Calculated properties

wurtzite InAs was studied in r²SCAN+rVV10, where its volume equals 28.2 Å3/atom. In experiments on InAs (F-43m), the volume is 27.79 Å³/atom (diffraction).